Computed values

Na2MgS2 in Ibam, #72 | DFT-HSE06 | formation energy: -1.33 eV/atom
Ag2HgGeTe4 in I-4, #82 | r2SCAN+rVV10 | formation energy: -0.09 eV/atom
Pd2Ir2S5 in P-1, #2 | r2SCAN+rVV10 | formation energy: -0.39 eV/atom
2M-WS2 in C2/m, no spin | r2SCAN+rVV10 | formation energy: -0.74 eV/atom [measured: WS2 (P63/mmc): formation enthalpy -259.4 kJ/mol (thermochemical tables)]
Lu4O5 in Pbca, #61 | DFT-r2SCAN | formation energy: -3.51 eV/atom
Zr2Zn2Sn in C2/m | DFT-r2SCAN | formation energy: -0.43 eV/atom
Sr2CoRh in P2/m, #10 | DFT-r2SCAN | formation energy: -0.10 eV/atom
Ti2NiB3 in Pmmm, #47 | DFT-r2SCAN | formation energy: -0.92 eV/atom
Sn3Bi2 in R-3m, #166 | r2SCAN+rVV10 | formation energy: 0.07 eV/atom
In2Sn2S5 in Pmmn | r2SCAN+rVV10 | formation energy: -0.59 eV/atom
CaFe2O3 in Pmmn, #59 | r2SCAN+U | formation energy: -2.05 eV/atom
Bi2SnS5 in Pmn21 | r2SCAN+rVV10 | formation energy: -0.43 eV/atom
Sr3VSb3 in P21/c | DFT-r2SCAN | formation energy: -0.93 eV/atom
C20H2O10N20Se18 in P-1, #2 | HSE06+D3 | formation energy: 0.18 eV/atom
CTeO5 in P-1, #2 | r2SCAN+rVV10 | formation energy: -1.13 eV/atom
InSn3Sb in R3m, #160 | r2SCAN+rVV10 | formation energy: -0.07 eV/atom